Simulation summary

clean Ir(111) surface, Mo atom (in C4MoO4; bonded to 4 C, and to 3 Ir of the surface) of reacted Mo(CO)6 (split into C4MoO4 (on Ir) and 2 × CO (on Ir)), adsorbate coverage of 0.98 per nm² by r²SCAN ΔSCF on r²SCAN+rVV10 geometries (remark: its lab check passed, but had no case like this; its calibration, in a metal, may not carry over; other products may be lower; less sure for a transition metal in a compound) => BE(Mo 3d5/2) relative to the Fermi edge with single-line experimental calibration 227.52 eV
gaseous TaMe4⁺, singlet, cation of: tetramethyltantalum by ωB97X-D3(BJ) => zero point energy (ZPE) 3.761 eV
CH3CHCHC(ads) on Ru(10-15) by RPBE//rev-vdW-DF2 (remark: the same calculation in rev-vdW-DF2 missed its lab check) => formation energy referenced to gas-phase CH4 and H2 3.67 eV
clean (110)-oriented NiAl surface, Mo atom (in Cl3MoO; bonded to O and 3 Cl, and to Ni and Al of the surface) of reacted MoOCl4 (split into Cl3MoO (on Al and Ni) and Cl (on Al and Ni)), adsorbate coverage of 1.08 per nm² by PBEsol ΔSCF on r²SCAN+rVV10 geometries (remark: its lab check passed, but had no case like this; its calibration, in a metal, may not carry over; other products may be lower; less sure for a transition metal in a compound) => BE(Mo 3d5/2) relative to the Fermi edge with single-line experimental calibration 228.81 eV
rhombohedral palladium trifluoride (space group R-3c, No. 167) by rev-vdW-DF2 (remark: not checked against measurements; counts from a falsely ferromagnetic state of an element; open d shells are described poorly without a U) => E_f -1.3 eV per atom; vs experiment: PdF3 (R-3): formation enthalpy -482 kJ/mol
SO2Br2 → SO2Br + Br (gas phase) by ωB97M-V//ωB97X-D3(BJ) (remark: not checked against measurements) => bond strength (BDE, 0 K) 1.75 eV
isolated neutral As–Re atom pair, screened-to-unscreened ratio of the internuclear potential, for the lowest state found by scalar-relativistic r²SCAN (remark: not checked against measurements) => interatomic screening function at 0.35 Å separation 0.0835, interatomic screening function at 0.4 Å separation 0.0650, interatomic screening function at 0.45 Å separation 0.0515, interatomic screening function at 0.5 Å separation 0.0411, interatomic screening function at 0.6 Å separation 0.0258, interatomic screening function at 0.7 Å separation 0.0166
CdI2(cr), layered structure, space group P-3m1, 1 formula unit per primitive cell by rev-vdW-DF2 (remark: this method missed its lab check on differences between like compounds; melting and decomposition are ignored; this functional's sublimation energies depend on the pseudopotentials) => log10(p_vap/Pa) at 25 °C -9.8, log10(p_vap/Pa) at 300 °C 1.3, log10(p_vap/Pa) at 350 °C 2.3, log10(p_vap/Pa) at 400 °C 3.1, equilibrium sublimation temperature at p = 1 Torr 616 K
O at the coincidence interface of Rh(111) with TiN(001), one solute atom per 1.00 nm², matched at 16:11 surface cells, rotated by 4.3°, TiN strained by 2.4% and -0.8% by r2SCAN (remark: this method missed its lab check; an idealized interface, with no sites tried inside the TiN; the host has moments that may be an artifact) => Rice-Wang embrittlement energy per solute atom, signed negative for embrittlers and positive for cohesion enhancers, solute ending up on the Rh fracture surface -1.20 eV, ΔW_sep (solute on the Rh fracture surface) -0.19 J m⁻²
O2 on the Co/Si-terminated (100) surface of CoSi by optB88-vdW//rev-vdW-DF2 (remark: the same calculation in rev-vdW-DF2 missed its lab check; some starts fell apart, so it may be short-lived) => chemisorption or physisorption energy (negative if bound) -2.40 eV, formation energy referenced to gas-phase H2O and H2 2.37 eV
the reaction MoOBr3* → MoOBr2* + Br* on Mo/N-terminated β-Mo2N(001) by harmonic transition-state theory on r²SCAN+rVV10//rev-vdW-DF2 (remark: the same calculation in rev-vdW-DF2 missed its lab check on barriers) => log10 of the rate constant of the forward reaction in s⁻¹ at 200 °C 10.6, log10 of the rate constant of the forward reaction in s⁻¹ at 300 °C 11.0, log10 of the rate constant of the forward reaction in s⁻¹ at 400 °C 11.3, log10 kb (s⁻¹ per site, unit coverages) at 300 °C 11.5
Cu (space group Fm-3m), Al-F pair (Al on Cu's site and F on Cu's site), 108-site supercell, 4.35 Å apart, on lattice sites 4.37 Å apart, sharing 1 host neighbour by r2SCAN => d_min(F-Cu) 2.23 angstrom, displacement of F from the ideal lattice site 0.41 angstrom